DFT results

PET-OMAD-S (machine-learned potential) gives ordered Mg$_{0.5}$Hg$_{0.5}$S in Pmn2$_1$, orthorhombic an atomic volume of 24 Å³/atom.
DFT-PBEsol gives SrAl$_2$Se$_4$ in Cccm, orthorhombic an atomic volume of 26 Å³/atom.
DFT-PBEsol gives Mg$_2$SiTe$_3$Se in Cm, monoclinic an atomic volume of 32 Å³/atom.
WC gives Au4Ag in I4/mmm an atomic volume of 17 Å³/atom.
sX-LDA predicts that ScAlN2 in P4/mmm (at 3 GPa) has an atomic volume of 10 Å³/atom.
mBEEF predicts that B$_5$N$_3$Sb$_2$ in Imm2, orthorhombic has an atomic volume of 12 Å³/atom.
DFT-PBEsol predicts that ordered Na$_{0.5}$Li$_{1.5}$Se in P$\bar{4}$m2, tetragonal has an atomic volume of 20 Å³/atom.
In the lab, unstrained TiC (Fm-3m) shows a volume of 10.13 Å³/atom (diffraction). MEAM (force field) predicts that B1 TiC (-1.5% [001] uniaxial strain) has an atomic volume of 11 Å³/atom.
optB86b-vdW predicts that ZrTaSi in Fmmm, orthorhombic has an atomic volume of 17 Å³/atom.
PET-OMat-S (machine-learned potential) predicts that InCuSn in F-43m has an atomic volume of 22 Å³/atom.
SevenNet-l3i5 (machine-learned potential) gives AgPbTeF in P4/nmm, tetragonal (at p = 6 GPa) an atomic volume of 21 Å³/atom.
HISS gives NaInS in Cmcm, orthorhombic an atomic volume of 25 Å³/atom.
Measurements on unstrained TaRh3 (Pm-3m) find a volume of 14.38 Å³/atom (diffraction). DFT-PBEsol predicts that L12 TaRh$_3$ (-2.4% [001] uniaxial strain) has an atomic volume of 14 Å³/atom.
DFT-PBEsol gives Pd$_6$CuAu$_2$Zn$_3$ in Cmmm, orthorhombic (at p = 20 GPa) an atomic volume of 13 Å³/atom.
In the lab, CaNiN (P42/mmc) shows a volume of 14.98 Å³/atom (diffraction). SOGGA predicts that CaNiN in P4$_2$/mmc, tetragonal has an atomic volume of 14 Å³/atom.
DFT-PBEsol predicts that ordered CaGe$_{0.5}$Si$_{0.5}$ in Amm2, orthorhombic has an atomic volume of 23 Å³/atom.
r²SCAN+D3(BJ) gives Nb$_3$MoS$_8$ in R3m, rhombohedral an atomic volume of 19 Å³/atom.
PET-OMAD-S+D3(BJ) (machine-learned potential) gives YLuO$_3$ in Pnma, orthorhombic (biaxial ε$_∥$ = +1.5%, (001) plane) an atomic volume of 13 Å³/atom.
DFT-PBEsol predicts that BaSrLa$_2$I$_{10}$ in C2, monoclinic has an atomic volume of 38 Å³/atom.
DFT-HSE06 predicts that ordered GaP$_{0.5}$As$_{0.5}$ in Cm, monoclinic has an atomic volume of 22 Å³/atom.
DFT-r2SCAN predicts that MoCoRh5Ge in Pmmm has an atomic volume of 13 Å³/atom.
DFT-PBEsol gives CuZn$_2$AlS$_4$ in I$\bar{4}$, tetragonal an atomic volume of 19 Å³/atom.
DFT (LDA) predicts that defect stannite ZnGa$_2$Se$_4$ has an atomic volume of 23 Å³/atom.
optB88-vdW predicts that SrCa$_2$PbTeSe$_3$ in Pm, monoclinic has an atomic volume of 30 Å³/atom.
DFT-PBEsol gives Ta2WTi in Fm-3m an atomic volume of 17 Å³/atom.
r²SCAN+rVV10 gives ZrTiS$_4$Br$_4$ in C2, monoclinic an atomic volume of 25 Å³/atom.
When Ta2Ni (I4/mcm) is measured, the volume is 15.69 Å³/atom (diffraction). DFT-HSE06 predicts that Ta$_2$Ni in Fmmm, orthorhombic has an atomic volume of 15 Å³/atom.
TM predicts that Ir$_5$Ni in P4/mmm, tetragonal has an atomic volume of 13 Å³/atom.
DFT (LDA) gives Hf3VC4 in Pm-3m an atomic volume of 11 Å³/atom.
optB86b-vdW gives CdZn$_5$S$_6$ in R3m, rhombohedral an atomic volume of 21 Å³/atom.
HISS gives Ta$_2$V$_2$WMn in P4mm, tetragonal an atomic volume of 15 Å³/atom.
In experiments on unstrained GaAs (F-43m), the volume is 22.59 Å³/atom (diffraction). PET-OMat-S (machine-learned potential) gives zinc-blende GaAs in F-43m (+3% uniaxial strain along [001]) an atomic volume of 24 Å³/atom.